Calculated properties

ordered Hg$_{0.4}$Zn$_{0.6}$S$_{0.2}$Te$_{0.8}$ (Cm) / PET-MAD-S 1.6 (machine-learned potential) / V/N 29 Å³ per atom
α-lithium oxide / rigid-ion Morse (force field) / V/N 8 Å³ per atom; vs experimental value: volume = 8.26 Å³/atom (diffraction)
Y3ScGe8 (C222) / HSE06 / V/N 21 Å³ per atom
calcium nitride bromide (R-3m) / MACE-MPA-0 (machine-learned potential) / V/N 21 Å³ per atom
InGa$_{2}$P$_{2}$As (Imm2) / GFN1-xTB (tight binding) / V/N 24 Å³ per atom
tin sesquiselenide (R-3m) / PBEsol+D3(BJ) / V/N 24 Å³ per atom
NbCo$_{3}$ (R-3m) / r2SCAN / V/N 12 Å³ per atom
potassium astatide (Fm-3m) / r2SCAN / V/N 48 Å³ per atom
lithium stannate (Cmc2$_{1}$) / PET-MAD-S 1.6 (machine-learned potential) / V/N 12 Å³ per atom
PbCdSnS$_{3}$ (P3m1) / PBEsol / V/N 23 Å³ per atom
LiNbO3-type zinc metastannate (R3c) / r2SCAN / V/N 11 Å³ per atom
CsNa$_{2}$TaS$_{4}$ (I-42m) / HSE06 / V/N 30 Å³ per atom
TiPtCu$_{2}$ (P2$_{1}$/m) / r2SCAN / V/N 14 Å³ per atom
Y$_{2}$ScIrGa$_{3}$Sn$_{2}$ (Amm2) / r2SCAN / V/N 21 Å³ per atom
HfAu5 (Cmmm) / SevenNet-l3i5 (machine-learned potential) / V/N 18 Å³ per atom
Fe$_{3}$Ge (Cmcm) / PBEsol / V/N 12 Å³ per atom; vs experimental value: Fe3Ge (P63/mmc): volume = 12.21 Å³/atom (diffraction)
CdZnS2 (Pmc21) / r2SCAN / V/N 22 Å³ per atom
Ag3Cu (P4/mmm) / PBEsol / V/N 15 Å³ per atom
Sn2Te3S (Fmm2) / HSE06+D3(BJ) / V/N 32 Å³ per atom
K$_{2}$Ag$_{2}$TiS$_{4}$ (P1) / PBEsol / V/N 24 Å³ per atom
ordered Sn$_{0.5}$Ge$_{0.5}$Te (R3m) / rev-vdW-DF2 / V/N 31 Å³ per atom
IrPdNi2Si2 (P4mm) / HSE06 / V/N 12 Å³ per atom
Ca$_{3}$ZnN (Pm-3m) / PET-MAD-S 1.6 (machine-learned potential) / V/N 23 Å³ per atom
BiTeS$_{2}$O (P4/nmm) / PBEsol / V/N 20 Å³ per atom
Co2PdNi2 (I4/mmm) / r2SCAN / V/N 12 Å³ per atom
MnFe$_{5}$Al$_{6}$ (Cmmm) / PBEsol / V/N 12 Å³ per atom
Ta$_{2}$Pt (I4/mmm) / PBEsol / V/N 17 Å³ per atom
CoPt2Cu2 (R-3m) / MACE-MPA-0 (machine-learned potential) / V/N 14 Å³ per atom
Zr (Fm-3m) / EAM (force field) / V/N 23 Å³ per atom; vs experimental value: Zr (Im-3m): volume = 23.72 Å³/atom (diffraction)
MgPb$_{2}$SSe$_{2}$ (Imm2) / PET-MAD-S 1.6 (machine-learned potential) / V/N 26 Å³ per atom
NbSe$_{2}$H (R3m) / HSE06+D3 / V/N 17 Å³ per atom
Mg$_{5}$La$_{2}$Y (I4/mmm) / PBEsol / V/N 27 Å³ per atom